Computed values

HgScAu2Si2 (Amm2) by r²SCAN+SOC -> density of states N(E) averaged over approximately EF ± 0.4 eV 0.281 states/eV per atom
NiPdAg2O4 (P2/m) by HSE06 -> GH 41.57 GPa, VRH Young's modulus 113.1 GPa, highest Γ-point phonon frequency of the simulation cell 689.6 cm^-1, Hill-averaged Poisson ratio 0.360, polycrystalline longitudinal sound velocity 5.080 km s⁻¹, transverse elastic wave velocity in the polycrystal 2.377 km s⁻¹
SrHfPt (P4/nmm) by MS0 -> atomic volume 26.9 Å3/atom
Sc3Ir2Sn3 (P-62m) by AM05 -> density of states N(E) averaged over approximately EF ± 0.2 eV 0.350 states/eV per atom
Cd2Ga2O5 (R3m), on the lattice of Cd2In2O5 by PBEsol -> density of states N(E) averaged over approximately EF ± 0.2 eV 0.373 states/eV per atom
ordered BeZnS1.5Se0.5 (Pm) by r²SCAN -> me* 0.54 m_0
TaNb4VC3 (P3m1) by PBEsol -> atomic volume 13.3 Å3/atom
CsPOBrCl3 (P1) by TPSS (remark: doubtful: it includes the strain energy of another functional's geometry) -> ΔHf -1.17 eV atom⁻¹
GaB2P3 (Imm2) by r²SCAN -> hole effective mass (harmonic mean over directions) 0.272 m_0
ordered Zn0.25Hg0.75S0.75Se0.25 (R3m) by LDA -> ΔHf -0.36 eV atom⁻¹
lithium thiophosphate (Li3PS4) (I-42m) by r²SCAN -> atomic volume 19.5 Å3/atom
rutile germanium dioxide, +1.5% shear strain between [001] and [100] by DD-r²SCANH -> theoretical band gap 4.69 eV [lab value: unstrained GeO2 (rutile, P42/mnm): band gap = 4.68 eV (10 K, optical absorption)]